AM05 gives the (001) surface of rock-salt HfN (Fm-3m) (6.8 Å film) a theoretical band gap of 0.0 eV. In the lab, bulk HfN (Fm-3m) shows a band gap of 0 eV (a metal, no gap).
PBE+rVV10L gives NiCoHfSi2 (I-4m2, no. 119) a theoretical band gap of 0.0 eV.
PBE+D3(BJ) predicts that the (11-20) surface plane of GaCuSTe (R3m, no. 160) (d_slab = 6.0 Å) has a theoretical band gap of 0.3 eV.
HSE predicts that SiGe (P-3m1, no. 164) has a theoretical band gap of 0.7 eV. Experiment gives Si0.5Ge0.5 (alloy, amorphous) an optical gap of 1.45 eV (film, hydrogenated a-Si,Ge:H, about 50 at.% Ge, glow discharge, Tauc plot).
HSE06@PBE predicts that the (100) surface plane of Ga2InPAs2 (Imm2, no. 44) (d_slab = 8.1 Å) has a theoretical band gap of 1.8 eV.
GGA-PBEsol predicts that Ge2BiSbTe2Se3 (Cm, no. 8) (remark: doubtful: the gap is so narrow that the bands may be crossed or inverted) has a theoretical band gap of 0.1 eV.
AM05 predicts that In4Cu2Ag2Pd3Ni5 (Cm, no. 8) has a theoretical band gap of 0.0 eV.
HSE06@PBE gives MoO3-II a theoretical band gap of 3.3 eV. Experimentally, MoO3 (Pnma) has a band gap of 2.8 eV (powder, diffuse reflectance).
PBE0@PBE predicts that GaLiS2 (Pna2_1, no. 33) has a theoretical band gap of 4.8 eV. In experiments on it, the band gap is 3.93 eV (300 K, optical absorption).
GGA-PBE gives the (11-20) surface of SnSi2 (P-3m1) (8.3 Å film, hydrogen-capped) a theoretical band gap of 1.3 eV.
HSE predicts that a two-dimensional crystal of Ge2TeSe has a theoretical band gap of 1.4 eV.
HSE06@PBE predicts that the (110) surface of Li3Sb (Fm-3m) (6.9 Å film) has a theoretical band gap of 1.1 eV. Experimentally, bulk Li3Sb (β, Fm-3m) has a band gap of 1.25 eV.
HSE06@PBE predicts that GeSi2 (C2/m, no. 12) has a theoretical band gap of 1.0 eV.
HSE06@PBE gives RbNaH2O2 (Pm) a theoretical band gap of 4.2 eV.
HSE06@PBE predicts that the (100) surface plane of In2PBr (Pmn2_1, no. 31) (d_slab = 6.2 Å) has a theoretical band gap of 0.6 eV.
PW91 gives NbTaP2 (Pc, no. 7) a theoretical band gap of 0.0 eV.
r²SCAN predicts that the (100) surface plane of Ga4Na (I4/mmm, no. 139) (d_slab = 6.3 Å) has a theoretical band gap of 0.0 eV.
revPBE+D3(BJ) gives the (100) surface plane of Ag2SrAs2 (P4/nmm, no. 129) (d_slab = 11.0 Å) a theoretical band gap of 0.0 eV.
rev-vdW-DF2 predicts that a two-dimensional crystal of orthorhombic GeS (Pnma, no. 62) (layer number N = 1) has a theoretical band gap of 1.6 eV. Measurements on GeS (Pnma) find a band gap of 1.6 eV (nanostructure, 60 layers, absorption edge).
DFT-LDA gives the (010) surface plane of ZnCd3S2Se2 (Cm, no. 8) (d_slab = 10.4 Å) a theoretical band gap of 1.3 eV.
r²SCAN+rVV10 predicts that Bi2Sb2SeTe5 (C2/m, no. 12) has a theoretical band gap of 0.3 eV.
HSE06@PBE predicts that the (11-20) surface of Ga2PAs (P3m1) (5.9 Å film) has a theoretical band gap of 1.6 eV. As measured, bulk Ga2PAs (alloy, F-43m) has a band gap of 2.0 eV (300 K).
GGA-PBEsol predicts that ZrRe2 (P63/mmc) has a theoretical band gap of 0.0 eV. In the lab, ZrRe2 (P63/mmc) shows a band gap of 0 eV (a metal, no gap).
HSE06@PBE gives GeC2N4 (Pn-3m, no. 224) a theoretical band gap of 5.7 eV.